Calculated properties

Within rev-vdW-DF2, Ga1 Ge2 Sb1 Te5 (P3m1) (30% unlike-species pairs, P3m1 ordering) is found to have a mean atomic volume of 28.7 Å3/atom. Within WC, a nanosheet of Bi1 Sb5 Te9 (+0.5% uniaxial strain along the shortest lattice vector) is found to have an E_vac − E_VBM of 4.98 eV. ordered AlP₀.₂₅As₀.₇₅ (R3m) ((0001) biaxial strain, ε = +3%) was studied in LDA, where its mean atomic volume equals 22.7 Å3/atom. stannite-type Cu₂HgSiTe₄ ((001) biaxial strain, ε = -1.2%) was studied in MACE-MPA-0 (machine-learned potential) (remark: without LO-TO splitting), where its top zone-centre optical mode equals 324 cm⁻¹. LaAgSeTe (P21/c) was studied in PBE, where its m_h* (harmonic average over directions) equals 0.279 m_e. Ca3SO6 (Cmcm) (at 2 GPa) was studied in PBE, where its theoretical energy gap equals 2.06 eV. La1 Ni3 Si2 (Imma) was studied in PBE, where its maximum spin magnetic moment on a single atom equals 0.000 μB. antifluorite Rb₂S (-3% biaxial strain in (001), no Poisson relaxation) was studied in PBE, where its lowest optical phonon frequency at Γ (imaginary shown as negative) equals 83.68 cm⁻¹ and its mean clamped-ion dielectric constant equals 3.218. Within WC, Mn1 O2 Pd1 (P4/mmm) is found to have a density of electronic states g(E) within roughly 0.4 eV on either side of the Fermi level of 0.444 states/eV per atom and a maximum spin magnetic moment on a single atom of 4.271 μB. Ba1 Cd1 F1 P1 (P4/nmm) was studied in PBEsol (remark: without LO-TO splitting), where its top zone-centre optical mode equals 291 cm⁻¹. F4 K1 Mn1 Tl1 (I4mm) was studied in PBEsol, where its m_h* (harmonic average over directions) equals 1.156 m_e and its maximum spin magnetic moment on a single atom equals 4.433 μB. ZrNb5 (P2/m) (+1.5% uniaxial strain along [010], other dimensions held) was studied in PBE, where its density of electronic states g(E) within roughly 0.2 eV on either side of the Fermi level equals 1.531 states/eV per atom, its energy relative to the unstrained structure equals 1.751 meV/atom and its σ_uniaxial (tensile > 0) equals 2.634 GPa. Within PBE, ordered Cs₀.₅Na₀.₅H (R3̄m) is found to have a m_e* of 0.51 m_e. Within PBE, V3MoRu2B (Fd-3m) is found to have a net magnetic moment μ of 0.00 μB/atom. Within LDA, In1 Li1 S2 (P3m1) is found to have a lowest optical phonon frequency at Γ (imaginary shown as negative) of 58.87 cm⁻¹. C1 Ga2 S1 (P3m1) was studied in PET-MAD-S 1.6 (machine-learned potential), where its lowest optical phonon frequency at Γ (imaginary shown as negative) equals 107.7 cm⁻¹. MnVP2 (Pmn21) (-2% uniaxial strain along [100]) was studied in PBEsol, where its density of electronic states g(E) within roughly 0.2 eV on either side of the Fermi level equals 0.781 states/eV per atom, its energy relative to the unstrained structure equals 3.201 meV/atom and its σ_uniaxial (tensile > 0) equals -4.068 GPa. O6 Sr2 Ti1 V1 (P4/mmm) was studied in PBEsol+U, where its net magnetic moment μ equals 0.10 μB/atom. Within PBE+D3(BJ)-ATM, O3 Sn1 Zr1 (R3m) ((0001) biaxial strain, ε = +1%) is found to have an energy relative to the unstrained structure of 2.406 meV/atom and an avg. in-plane stress (+ = tension) of 2.599 GPa. Within PBE, Cu1 In1 S2 (R3̄m) is found to have an average band velocity magnitude at E_F of 3.619 10⁵ m/s. In1 Pd1 (R3̄m) was studied in PBE, where its ΔH_f equals -0.36 eV atom⁻¹. In experiments on In1 Pd1 (Pm-3m), the formation enthalpy is -122.8 kJ/mol (powder, 320 K, liquid-tin solution calorimetry). A nanosheet of Bi2 Mn1 Te4 (biaxial in-plane strain ε = +1.6%) was studied in r2SCAN, where its maximum spin magnetic moment on a single atom equals 4.348 μB. Within PBEsol, NbSiC2 (P3m1) (-2% uniaxial strain along [11-20]) is found to have a density of electronic states g(E) within roughly 0.4 eV on either side of the Fermi level of 0.255 states/eV per atom, an energy relative to the unstrained structure of 4.603 meV/atom and a σ_uniaxial (tensile > 0) of -5.492 GPa. Cl3 Si1 (C2/m) (under +4.5% shear between [010] and [100]) was studied in MACE-MPA-0+D3(BJ) (machine-learned potential), where its energy relative to the unstrained structure equals 0.885 meV/atom and its shear stress equals 0.188 GPa.